Hf$_{3}$CrN$_{4}$ (Pm$\bar{3}$m, #221)
functional: DFT (PBEsol)
magnetic moment: 0.38 μB/atom

TiSiCSn (Pmm2)
functional: DFT (PBE)
calculated electronic band gap: 0.00 eV

InGaAlN$_{3}$ (Imm2, #44)
functional: revPBE
volume per atom: 10.6 Å³/atom

Pb$_{2}$SnTiO$_{6}$ (P4mm, #99)
functional: r2SCAN meta-GGA
CBM effective mass: 0.53 m0

Fe$_{2}$Rh$_{8}$As$_{3}$P$_{2}$ (R$\bar{3}$m, #166)
functional: DFT (PBE)
cell parameter a: 3.972 Å
unit-cell parameter c: 48.74 Å

Zr$_{4}$Ni$_{3}$P$_{8}$ (P$\bar{4}$m2, #115)
functional: DFT (PBE)
theoretical density: 5.731 g/cm^3
mean NN distance: 2.456 Å
cell parameter a: 3.602 Å
unit-cell parameter c: 17.61 Å
average first-shell bond length around the Zr site: 2.804 Å

NaLiBa$_{6}$N$_{2}$ (P$\bar{6}$m2, #187), under biaxial strain of +2% in the (0001) plane
functional: DFT (PBEsol)
strain along the (0001) plane normal: -0.157 %

ScV$_{2}$CoH$_{6}$ (Amm2, #38)
functional: DFT (PBE)
volume per atom: 7.5 Å³/atom

ZnSnO$_{3}$ (zinc tin trioxide) (R3m, #160), under biaxial strain of +2.4% in the (0001) plane
functional: DFT-LDA
softest optical mode frequency at q = 0 (negative if unstable): 126.0 cm-1

CrCo$_{2}$Ge (Fm$\bar{3}$m, #225), pressure: 8 GPa
functional: r2SCAN meta-GGA
calculated electronic band gap: 0.00 eV

Ga$_{3}$Te$_{2}$S (P$\bar{3}$m1, #164), ordering with P$\bar{3}$m1 symmetry, 33% of pairs unlike
functional: r2SCAN meta-GGA
volume per atom: 22.7 Å³/atom

Ge$_{3}$Sn (P2$_{1}$/m, #11), under biaxial strain of +1.6% in the (001) plane
functional: DFT-LDA
density of electronic states g(E) within roughly 0.2 eV on either side of the Fermi level: 0.100 states/eV per atom
energy relative to the unstrained structure: 4.999 meV atom⁻¹
average in-plane stress (tensile positive): 2.000 GPa

ZrSe$_{2}$ (zirconium(IV) selenide) (P$\bar{3}$m1, #164), pressure: 3 GPa
functional: DFT-LDA
volume per atom: 22.4 Å³/atom

tetragonal lead(II) titanate
functional: r2SCAN meta-GGA
volume per atom: 13.2 Å³/atom
measured: volume = 12.62 Å³/atom (298 K, diffraction)

MgCdS$_{2}$ (R3m, #160), under biaxial strain of +2% in the (0001) plane
functional: DFT (PBEsol)
calculated E$_{g}$ (direct): 1.795 eV

InGaAlSb3 (P3m1)
functional: r2SCAN meta-GGA
volume per atom: 30.9 Å³/atom

ThHf$_{2}$O$_{6}$ (C2/m, #12)
functional: r2SCAN meta-GGA
softest optical mode frequency at q = 0 (negative if unstable): 96.62 cm-1
ε$_{∞}$ (isotropic average): 4.008
mean long-wavelength refractive index: 2.002

TiV$_{2}$NbO$_{8}$ (Cmmm, #65)
functional: r2SCAN meta-GGA
remark: doubtful: it includes the strain energy of another functional's geometry
formation energy per atom: -2.92 eV atom⁻¹

KYF$_{4}$ (potassium yttrium tetrafluoride) (R$\bar{3}$m, #166)
functional: PET-MAD-S 1.6 (machine-learned potential)
elastic stiffness coefficient c$_{44}$: 28.62 GPa
Poisson's ratio (Voigt–Reuss–Hill average): 0.274
polycrystalline longitudinal sound velocity: 5.216 km s⁻¹
v$_{t}$ (polycrystal): 2.910 km s⁻¹
Debye temperature Θ$_{D}$ from the average sound velocity: 384.0 K

Pb2FeNbO6 (P4/mmm), +1% uniaxial strain along [001]
functional: DFT (PBE)
remark: not the ground state
density of electronic states g(E) within roughly 0.2 eV on either side of the Fermi level: 0.261 states/eV per atom
spin polarization P close to the Fermi level: -51.81 %
maximum local spin moment: 3.496 Bohr magnetons
energy relative to the unstrained structure: 0.431 meV atom⁻¹
uniaxial stress σ (positive in tension): 1.244 GPa
measured: unstrained PbFe0.5Nb0.5O3 (alloy, rhombohedral perovskite, R3): ordered moment = 0.8 μB (polycrystal, for Fe, 77 K, neutron diffraction)

Mo3ReS8 (Pmm2), -4.5% biaxial strain in the (010) plane, other dimensions held
functional: PBE+D3(BJ)
energy relative to the unstrained structure: 60.09 meV atom⁻¹
average in-plane stress (tensile positive): -13.46 GPa

TiMoN$_{2}$ (P3m1, #156)
functional: PET-OMat-S (machine-learned potential)
Hill shear modulus: 182.9 GPa
isotropic Young's modulus in the Voigt–Reuss–Hill (VRH) scheme: 455.0 GPa
elastic stiffness coefficient c$_{11}$: 510.8 GPa
elastic stiffness coefficient c$_{12}$: 157.7 GPa
elastic stiffness coefficient c$_{13}$: 176.1 GPa
elastic stiffness coefficient c$_{33}$: 637.6 GPa

Hf$_{3}$ZrCN$_{3}$ (Pmm2, #25), under biaxial strain of -3% in the (001) plane
functional: DFT (PBE)
volume per atom: 11.5 Å³/atom

MoTeO$_{6}$ (Pmn2$_{1}$, #31)
functional: DFT (PBE)
remark: doubtful: it includes the strain energy of another functional's geometry
formation energy per atom: -1.04 eV atom⁻¹

Mo$_{2}$S$_{3}$Se (P3m1, #156)
functional: PBE0
calculated electronic band gap: 1.90 eV
measured: Mo2S3Se (alloy, P63/mmc): optical gap = 1.79 eV (1 layer, photoluminescence)

Cs$_{2}$AuInBr$_{6}$ (P4/mmm, #123)
functional: DFT (PBEsol)
formation energy per atom: -1.20 eV atom⁻¹

Mg$_{3}$Zn$_{2}$O$_{5}$ (I4/mmm, #139), pressure: 5 GPa
functional: DFT (PBE)
cell parameter a: 2.999 Å
unit-cell parameter c: 21.22 Å
theoretical density: 4.936 g/cm^3
mean NN distance: 2.104 Å
minimum first-shell coordination distance d$_{min}$ of Zn: 2.121 Å
maximum first-shell Zn–neighbour separation r$_{max}$: 2.154 Å

YLaAl2Si2 (Imm2)
functional: PET-OMat-S (machine-learned potential)
softest optical mode frequency at q = 0 (negative if unstable): 96.65 cm-1

Ti$_{4}$S$_{2}$Se$_{3}$Te$_{3}$ (P3m1, #156)
functional: rVV10
formation energy per atom: -0.89 eV atom⁻¹

Ni$_{2}$AlFe (P4/mmm, #123), +3% axial strain in the [001] direction
functional: DFT (PBE)
calculated electronic band gap: 0.00 eV

AlN (aluminium nitride), +1% axial strain in the [0001] direction
functional: PBEsol+D3(BJ)
CBM effective mass: 0.30 m0

Mn$_{3}$FeNi$_{12}$ (P4/mmm, #123)
functional: SevenNet-l3i5 (machine-learned potential)
incompressibility: 182 GPa